Simulation summary

At the PBEsol level, the (100) surface of yttrium scandium nitride YSc4N5 in C2/m, No. 12 (9.3 Å slab) shows a surface energy of 3.05 J/m². At the LDA level, the (100) surface of Si3CGe2 in I-4m2 (3.6 Å film) shows an ionization potential of 4.45 eV. At the HSE06@PBE level, ferroelectric LiNbO3 in R3c, No. 161 shows a calculated band gap of 5.45 eV. Experiment gives it an optical gap of 3.81 eV (optical absorption). At the LDA level, the (100) SnGeO4 surface in P-421m, No. 113 (4.7 Å slab) shows an electron affinity of 6.21 eV. At the PBE level, the (100) surface of hafnium zirconium oxide HfZrO4 in Cmmm, No. 65 (6.9 Å slab) shows a surface energy of 0.73 J/m². At the PET-OMat-S+D3(BJ) (machine-learned potential) level, TiSnS4 in Imma (remark: without LO-TO splitting) shows a highest zone-center phonon frequency of 356 cm⁻¹. According to PBEsol, the (100) surface of potassium nickel selenide KNi2Se2 in I4/mmm, No. 139 (3.9 Å slab) has a density of states within about 0.2 eV of the Fermi level of 0.785 states/eV per atom. At the PET-OMat-S (machine-learned potential) level, a neutral C vacancy (V_C) in niobium carbide NbC in I4/mmm, No. 139 (+1.6% biaxial (001) strain, 32-atom supercell, C-rich conditions) shows a formation energy of -0.14 eV.